First-principles data

[r2SCAN+D3(BJ)] MgPSe3 (R-3), sheet, 1 layer (remark: doubtful: two programs disagree under rVV10): average electron effective mass = 0.42 mₑ
[WC] orthorhombic PtSi (Pnma), Ag substituting for Pt, 1 in 16 (remark: doubtful: it includes the strain energy of another functional's geometry): energy of substitution = 2.16 eV
[HSEsol] Sr2Ni2As2N (C2/m), (010) surface, 7.9 Å film (remark: doubtful: it includes the strain energy of another functional's geometry): surface energy γ = 0.97 J m-2
[HISS] AgIn3As2S2 (P-4m2): calculated maximum gap around the Fermi energy = 1.022 eV, calculated energy separation between the highest filled and lowest empty states = 1.022 eV
[HISS] MgHfPtPd (F4̄3m, #216), (110) slab, 9.1 Å film: workfunction = 4.13 eV
[LDA] Zr₂Ru₃NiSi₃ (Amm2, #38): DOS within ~0.4 eV of EF = 0.623 states/eV per atom
[HISS] BaYCuSe₃ (P2₁/m, #11), (010) slab, 6.1 Å film (remark: doubtful: it includes the strain energy of another functional's geometry): surface energy γ = 0.78 J m-2
[HSEsol] Nb₆FeSn₂ (P31m, #157): DOS within ~0.4 eV of EF = 0.538 states/eV per atom
[PET-OMat-S (machine-learned potential)] MoNi₂Si₃ (R3m, #160), (112̄0) slab, 7.5 Å film: surface energy γ = 1.67 J m-2
[HSE] InN (F-43m), Cl substituting for N, 1 in 16 (remark: doubtful: it includes the strain energy of another functional's geometry): energy of substitution = 0.82 eV
[r²SCAN] α-GeTe (R3m): unit-cell edge length a = 4.186 Å, c-axis lattice parameter = 11.10 Å [experimental value: a = 4.156, c = 10.663 Å (rhombohedral)]
[rVV10] BiSbSe2Te (P21/m): bulk modulus K = 35 GPa [experimental value: BiSbSe2Te (alloy, R-3m): bulk modulus = 46.5 GPa (high-pressure X-ray diffraction)]
[r²SCAN] SrRhF₆ (R3̄m, #166) (remark: doubtful: the run may have ended in a false, metastable or unconverged electronic or spin state): calculated energy gap = 0.00 eV
[r²SCAN] Ba4Sr8Mg3In (I4mm): enthalpy of formation = -0.09 eV per atom
[optB88-vdW] Hf2Zr4Nb2CN7 (Cm), far pair: DOS within ~0.4 eV of EF = 0.359 states/eV per atom
[GGA-PBEsol] Ba₂CaFeO₆ (Fm3̄m, #225), (110) slab, 8.7 Å film: workfunction = 5.09 eV